## V2WMoS8 (P-6m2)
rev-vdW-DF2 results
volume per atom: 17 Å³ per atom

## Al2InGaO6 (R3), +2% biaxial strain in (0001), no Poisson relaxation
DFT (PBE) results
electron band mass: 0.27 m0

## beta-Y2Si2O7
DFT (r2SCAN) results
volume per atom: 13 Å³ per atom
measured: volume 12.92 Å³/atom (280 K, diffraction)

## BaCuInH6 (F-43m)
DFT (PBE) results
E_f: 0.0 eV/atom

## Ti4V3MoN4 (Pmm2)
DFT (PBEsol) results
E_f: -1.2 eV/atom

## HfZrO4 (P-4m2), (001) plane strained biaxially by +2%
DFT (PBEsol) results
ΔE vs. the undeformed cell: 15.06 meV/atom
average in-plane stress (σ_xx + σ_yy)/2 (tensile > 0): 11.09 GPa

## Al7As4Sb3 (R3m), (0001) plane strained biaxially by +0.5%
DFT (PBE) results
electron band mass: 0.09 m0

## Mg4ZnO5 (I4/mmm)
DFT-LDA results
directionally averaged hole effective mass (harmonic mean): 0.798 m0

## WMoO6 (Imma), +1% uniaxial strain along [010]
MACE-MPA-0 (machine-learned potential) results
volume per atom: 15 Å³ per atom

## monoclinic Cu2GeS3 (Cc)
r2SCAN+rVV10 results
directionally averaged hole effective mass (harmonic mean): 0.280 m0

## CoMn (Cmmm), under 6 GPa
DFT (PBEsol) results
net magnetic moment μ: 1.5 Bohr magnetons per atom

## Bi2TeI (R-3m), +1.5% biaxial strain in (0001), no Poisson relaxation
CHGNet 0.3.0+D3(BJ) (machine-learned potential) results
ΔE vs. the undeformed cell: 1.985 meV/atom
average in-plane stress (σ_xx + σ_yy)/2 (tensile > 0): 0.545 GPa

## NaMg4LaAs4 (P2/m)
DFT (PBEsol) results
ρ: 3.922 g cm⁻³
mean nearest-neighbour distance: 2.722 Å
a-axis length: 7.143 Å
unit-cell edge length b: 4.383 Å
lattice parameter c: 7.558 Å
conventional unit cell angle β: 90.43 deg

## CaCu3Pt4O12 (Im-3), fixed CaCu3Mn4O12 cell
WC results
maximum local spin moment: 0.000 μB

## La5MnPb3 (P63/mcm)
DFT (PBE) results
E_f: -0.4 eV/atom

## W2MoO9 (P-3m1), (0001) plane strained biaxially by -0.75%
HSE06@PBE results
calculated minimum direct energy gap: 2.164 eV